DFT results

YAu3 (space group Pmmn) by PBE → formation energy per atom -0.73 eV per atom
Co2Si (space group Pnma) by LDA → formation energy per atom -0.58 eV per atom [observed: formation enthalpy -27.6 kcal/mol (Co2Si type, orthorhombic)]
iron monoaluminide (space group Pm-3m) by r2SCAN → formation energy per atom -0.20 eV per atom [observed: formation enthalpy -50 kJ/mol (thermochemical measurement)]
NaCl-type ytterbium(II) telluride by B3LYP → formation energy per atom -1.82 eV per atom